- Sb₂Te₃ [R3̄m]: PBE+D3(BJ) mean atomic volume 31.4 A^3/atom; vs experimental value: volume = 31.97 Å³/atom (302 K, diffraction)